Q: What does AM05 give for MnNiSeTe (space group P3m1, #156)?
A: The total magnetic moment per atom is 0.81 μB per atom.

Q: What does DFT (PBEsol) give for VCoCuAl (space group P4mm)?
A: The total magnetic moment per atom is 0.00 μB per atom.

Q: What does PBE+D3(BJ) give for a 2D form of VSSe (bilayer, 0° twist, Se atop Se)?
A: The total magnetic moment per atom is 0.16 μB per atom.

Q: What does PBE+D3(BJ) give for a 2D form of Ce₂TeI₂?
A: The total magnetic moment per atom is 0.47 μB per atom.

Q: What does DFT-LDA give for a sheet of NiSO (two layers, turned 180°, O over S)?
A: The total magnetic moment per atom is 0.08 μB per atom.

Q: What does RPBE give for GdLaO₃ (space group P3m1, #156)?
A: The total magnetic moment per atom is 1.40 μB per atom.

Q: What does DFT (PBEsol) give for DyLuIr₆B₄ (space group P6/mmm, #191) (superlattice period 1 + 1)?
A: The total magnetic moment per atom is 0.40 μB per atom.

Task: estimate the DFT (PBEsol) result for MnCrNi₂As₂ (space group Pmm2, #25) (superlattice period 1 + 1).
Answer: total magnetic moment per atom 0.75 μB per atom

Q: What does PBE+D3(BJ) give for MoVS₂Se₂ (space group P3m1, #156)?
A: The total magnetic moment per atom is 0.13 μB per atom.

Task: estimate the hybrid DFT (HSE06) result for BaSrMn2O6 (space group P-6m2) (1 + 1 superlattice).
Answer: total magnetic moment per atom 0.60 μB per atom

Q: What does DFT (PBE) give for rutile VO2 (space group P42/mnm)?
A: The total magnetic moment per atom is 0.33 μB per atom.

Task: estimate the DFT-LDA result for a sheet of CoCl2 (two layers, turned 180°, Cl over a deeper Cl).
Answer: total magnetic moment per atom 1.00 μB per atom

Q: What does DFT-LDA give for Cd₂MnNiO₄ (space group P3m1, #156) (superlattice period 2 + 2) (remark: not the ground state)?
A: The total magnetic moment per atom is 0.82 μB per atom.

Q: What does DFT (r2SCAN) give for FePt₂Ni (space group Pmmm, #47)?
A: The total magnetic moment per atom is 1.19 μB per atom.

Q: What does DFT (r2SCAN) give for YMnCo (space group Imma, #74)?
A: The total magnetic moment per atom is 1.20 μB per atom.

Q: What does revPBE give for Ni2In-type FeNiGe?
A: The total magnetic moment per atom is 0.84 μB per atom.

Task: estimate the DFT (PBEsol) result for ZrTiCl2F2 (space group P-3m1) (2 + 2 superlattice) (remark: doubtful).
Answer: total magnetic moment per atom 0.28 μB per atom

Q: What does DFT (PBEsol) give for Fe₂CoNi (space group P4/mmm, #123)?
A: The total magnetic moment per atom is 1.82 μB per atom.

Task: estimate the vdW-DF result for a 2D form of VTeSe (two monolayers stacked with a 180° twist, selenium above vanadium).
Answer: total magnetic moment per atom 0.29 μB per atom

Task: estimate the DFT-LDA result for rhodochrosite (MnCO₃) (space group R3̄c, #167) (remark: not the ground state).
Answer: total magnetic moment per atom 1.00 μB per atom

Q: What does DFT (PBE) give for a 2D form of FeI₂ (bilayer, 0° twist, I atop I)?
A: The total magnetic moment per atom is 1.33 μB per atom.

Task: estimate the DFT-LDA result for Fe₄Co₂AgAu (space group Pmmm, #47) (superlattice period 1 + 1).
Answer: total magnetic moment per atom 1.71 μB per atom

Q: What does DFT (r2SCAN) give for SrMnO₃ (space group P6₃/mmc, #194)?
A: The total magnetic moment per atom is 0.60 μB per atom.

Task: estimate the PBE+D3(BJ) result for a 2D form of CoO₂ (two monolayers stacked with a 180° twist, oxygen above cobalt).
Answer: total magnetic moment per atom 0.33 μB per atom

Task: estimate the DFT (PBE) result for CoNi₂Cu (space group P3m1, #156).
Answer: total magnetic moment per atom 0.70 μB per atom

Task: estimate the DFT (r2SCAN) result for FeCo₂Ni (space group P4/mmm, #123).
Answer: total magnetic moment per atom 1.78 μB per atom

Q: What does DFT (PBE) give for Mn₃Sn (space group P6₃/mmc, #194)?
A: The total magnetic moment per atom is 1.30 μB per atom.

Task: estimate the optB86b-vdW result for VGeSe₄ (space group P3̄m1, #164) (superlattice period 1 + 1).
Answer: total magnetic moment per atom 0.15 μB per atom

Task: estimate the revPBE result for TiCo₂Al (space group P4/mmm, #123).
Answer: total magnetic moment per atom 0.27 μB per atom
Measurements on TiCo2Al (Fm-3m) find a saturation moment per atom of 0.1875 μB (5 K, SQUID magnetometry).

Task: estimate the DFT-LDA result for a sheet of VTe2 (two layers, parallel, Te over Te).
Answer: total magnetic moment per atom 0.24 μB per atom

Q: What does revPBE give for NiPd (space group P4/nmm) (2 + 2 superlattice)?
A: The total magnetic moment per atom is 0.47 μB per atom.

Q: What does DFT (PBEsol) give for Mn₂AsP (space group Pmc2₁, #26) (superlattice period 1 + 1)?
A: The total magnetic moment per atom is 0.74 μB per atom.